DFT results

[HSE06+D3] In2Na2SiS6 (Cc): average volume per atom = 23.5 A^3/atom [experiment: volume 24.43 Å³/atom (293 K, diffraction)]